orthorhombic CdZn4SSe4 (space group #44), (100) surface, film thickness 8.2 Å | GGA-PBE | calculated band gap: 1.80 eV
monoclinic TiVP2Te6 (space group #5) | DFT-LDA | density of states within about 0.2 eV of the Fermi level: 0.625 states/eV per atom | spin polarisation near the Fermi level: 28.77 % | largest spin moment on one atom: 1.811 μB
KNi2Se2 (space group I4/mmm), (100) surface, 5.8 Å film | GGA-PBEsol | surface energy: 0.52 J/m2
InW3 (space group Fm-3m) | PET-OMat-S (machine-learned potential) (remark: doubtful: the cell and its end members may not have kept one structure) | energy of mixing from W and In in the Im-3m structure: 593.6 meV/atom
rhombohedral CsKGe2I6 (space group #160) | rSCAN | hole mass (harmonic mean over directions): 0.194 m_e
WZ aluminum arsenide | WC | calculated smallest direct gap: 1.835 eV; vs experiment: AlAs (zinc blende, F-43m): smallest direct gap = 2.9 eV (photoresponse of surface barrier contact)
trigonal CuSi2P3 (space group #156), (11-20) surface, film thickness 3.7 Å | GGA-PBE | calculated band gap: 0.86 eV
Zn2Ge2As3P (space group C2) | PET-OMat-S (machine-learned potential) | bulk modulus: 62 GPa